Simulation summary

formula & space group & case & theory & remark & result & experiment \\
\hline
Lu$_2$Te$_3$ & No. 148 & Sc substituting for Lu (Sc$_{\mathrm{Lu}}$) (site 2 of 3), 1 in 12 & N12 & doubtful: it includes the strain energy of another functional's geometry & substitution energy E$_{sub}$ 0.28 eV & - \\
Rb$_2$MgCl$_2$I$_2$ & No. 139 & - & r2SCAN+rVV10 & - & effective mass of electrons 0.42 mₑ & - \\
K$_2$NaSbO$_4$ & No. 82 & neutral K vacancy defect (Vac$_{\mathrm{K}}$) (site 2 of 2), 32-atom cell & HSE06 & - & computed width of the largest electronic gap close to E$_F$ 4.172 eV; computed occupied-unoccupied gap 0.019 eV; net μ$_{spin}$ per cell 1 μB; largest local magnetic moment (spin contribution) 0.104 μB & - \\
paramelaconite (Cu$_4$O$_3$) & - & - & LDA+U & - & DOS within ~0.4 eV of E$_F$ 0.053 states/eV per atom; near-E$_F$ spin polarization -17.24 %; largest local magnetic moment (spin contribution) 0.636 μB & ordered moment 0.46 μB (single crystal, for Cu, single-crystal neutron diffraction) \\
AuInCr$_4$S$_8$ & No. 216 & neutral In antisite on the Cr site (In$_{\mathrm{Cr}}$), 28-atom cell, from the pure elements & HSE06 & doubtful: it includes the strain energy of another functional's geometry & E$_f$ 1.41 eV & - \\
Pd7Al3 & P-1 & Hg substituting for Al (10-fold site), 1 in 9 & PBEsol & - & DOS within ~0.4 eV of E$_F$ 0.333 states/eV per atom & - \\
LaAg$_3$Sb$_2$ (10-10) surface & No. 164 & 8.0 Å film & r2SCAN & - & mean NN distance 2.800 angstrom; slab thickness between the outermost nuclei 6.802 angstrom; separation of the closest pair of atoms 2.649 angstrom & - \\
CaRhBi & Pnma & (100) surface, 14.6 Å film & HSE06 & - & DOS within ~0.2 eV of E$_F$ 0.390 states/eV per atom & - \\
Sr$_2$Ca$_6$Ir (111) surface & No. 225 & 19.5 Å film & SG4 & doubtful: it includes the strain energy of another functional's geometry & surface energy γ 0.41 J m⁻² & - \\
Mg$_2$Zn$_5$O$_7$ & No. 71 & Cu substituting for Zn (Cu$_{\mathrm{Zn}}$) (site 2 of 3), 10% Cu & HSE06 & - & computed width of the largest electronic gap close to E$_F$ 3.274 eV; computed occupied-unoccupied gap 3.274 eV; net μ$_{spin}$ per cell 1 μB; largest local magnetic moment (spin contribution) 0.727 μB & - \\
SrSnS$_2$ (010) surface & No. 8 & 8.8 Å film & MACE-MPA-0 (machine-learned potential) & - & surface energy γ 0.27 J m⁻² & - \\
Ge5S2SeTe2 & Cm & (010) surface, 5.9 Å film & HISS & - & ionisation energy 5.08 eV & - \\